Benchmark for γ′-Fe3NiN

Lattice constant a
- calculated, DFT-PBEsol: 3.716 Å
- calculated, DFT-PBE: 3.775 Å
- calculated, DFT-r2SCAN: 3.776 Å
- expt.: 3.79 Å (cubic, 293 K)
- expt.: 3.784 Å (cubic, Fe4N type)

Net moment
- calculated, DFT-r2SCAN: 1.774 μB/atom
- calculated, optB88-vdW: 1.552 μB/atom
- calculated, SCAN: 1.728 μB/atom
- calculated, revTPSS: 1.611 μB/atom
- calculated, RPBE: 1.525 μB/atom
- calculated, DFT (LDA): 1.183 μB/atom
- calculated, DFT-PBEsol: 1.525 μB/atom
- calculated, TM: 1.623 μB/atom
- calculated, BLYP: 1.555 μB/atom
- calculated, DFT-PBE: 1.538 μB/atom
- calculated, WC: 1.569 μB/atom
- calculated, revPBE: 1.653 μB/atom
- calculated, r2SCAN+rVV10: 1.77 μB/atom
- calculated, rSCAN: 1.728 μB/atom
- expt.: 1.44 μB (saturation moment per atom)
- expt.: 1.43 μB (saturation moment per atom, powder)